First-principles data

When wolframite-type InVO<sub>4</sub> [P2/c] is calculated with HSE06, the calculated band gap is 3.0 eV.

When TiPtCu4 [F-43m] is calculated with PBEsol+DMFT, the calculated band gap is 0.0 eV.

We ran WC+SOC on Ta<sub>4</sub>Nb<sub>7</sub>Mo [I4/mmm] and found that its calculated band gap is 0.0 eV.

We ran HSE06 on FeCu4S4 [I-42m] (+1% uniaxial strain along [001]) and found that its calculated band gap is 0.0 eV.

We ran B3LYP on NaGaGeSe3S [P1] and found that its calculated band gap is 3.2 eV.

We ran RS-DDH on BaYAgSSe2 [Cmcm] and found that its calculated band gap is 2.2 eV.

When Na2CdSnTe4 [I-4] is calculated with HSE06, the calculated band gap is 1.9 eV.

When CrSn<sub>4</sub> [Im-3m] is calculated with HSE06, the calculated band gap is 0.0 eV.

When VGe<sub>2</sub> [I4/mmm] is calculated with SCAN, the calculated band gap is 0.0 eV.

We ran HSEsol on WPt3Zn2 [P4/mmm] and found that its calculated band gap is 0.0 eV.

When ZrSn<sub>2</sub>S<sub>2</sub>Se<sub>4</sub> [C2/m] is calculated with HISS, the calculated band gap is 1.2 eV.

When In3Al2P4Sb [Imm2] is calculated with DD-r²SCANH, the calculated band gap is 1.4 eV.

We ran r2SCAN on NbCo<sub>2</sub>Zn [Fm-3m] (biaxial ε<sub>∥</sub> = +2.4%, (001) plane) and found that its calculated band gap is 0.0 eV.

When Pt<sub>5</sub>InSi [P4/mmm] is calculated with HSE06, the calculated band gap is 0.0 eV.

When KCaSb [P4/nmm] is calculated with r²SCAN0, the calculated band gap is 3.1 eV.

When MnNiP4 [P2/m] is calculated with HSE06, the calculated band gap is 0.0 eV.

We ran AM05 on RhCu<sub>2</sub>Ga [P4/mmm] and found that its calculated band gap is 0.0 eV.

When CaMg<sub>2</sub>Ga<sub>2</sub>N<sub>4</sub> [Cm] (lattice fixed to that of CaMg<sub>2</sub>Al<sub>2</sub>N<sub>4</sub>) is calculated with HSEsol, the calculated band gap is 3.1 eV.

When K2Al2P2S [C2/m] is calculated with r2SCAN, the calculated band gap is 2.5 eV.

When Zn<sub>2</sub>SnSe<sub>2</sub>S<sub>2</sub> [C2] is calculated with r²SCAN+D3(BJ), the calculated band gap is 1.7 eV.

We ran GW (G0W0 from PBEsol) on TlAsF<sub>6</sub> [R-3m] (lattice fixed to that of TlSbF<sub>6</sub>) and found that its calculated band gap is 9.1 eV.

When NaMgZnBO<sub>3</sub>Br<sub>2</sub> [R3] is calculated with PBEsol, the calculated band gap is 3.9 eV.

When InAlPAs [P3m1] is calculated with DSH, the calculated band gap is 2.1 eV.

We ran HSE06 on Fr2Mn2BrCl5 [Amm2] (remark: not the ground state) and found that its calculated band gap is 4.3 eV.

When unstrained Sb2S3 (Pnma) is measured, the band gap is 1.62 eV. When Sb2S3 [P21/m] (on the lattice of Sb2Se3) is calculated with HSE06, the calculated band gap is 1.2 eV.

We ran LDA on Hf<sub>2</sub>AlN<sub>3</sub> [Immm] (lattice fixed to that of Hf<sub>2</sub>ZrN<sub>3</sub>) and found that its calculated band gap is 0.0 eV.

We ran HSE06 on KGaS<sub>3</sub> [Cmc2<sub>1</sub>] and found that its calculated band gap is 1.7 eV.

We ran MS-B86bl on TaPtCoAl [P4mm] and found that its calculated band gap is 0.0 eV.

In the lab, MgZnO2 (alloy, P63mc) shows a band gap of 4.5 eV (film). When MgZnO<sub>2</sub> [P-3m1] (uniaxial [0001] strain of +1%, laterally clamped) is calculated with r²SCAN+D3(BJ), the calculated band gap is 2.5 eV.

When Sc<sub>2</sub>AlN [P6<sub>3</sub>/mmc] is calculated with optB86b-vdW, the calculated band gap is 0.0 eV.

We ran HSE06 on ZrRhBi [F-43m] (+2% biaxial (001) strain at constant perpendicular cell length) and found that its calculated band gap is 1.2 eV.

We ran HSE06 on Au1 Cu1 N1 Ni2 [P4/mmm, #123] and found that its calculated band gap is 0.0 eV.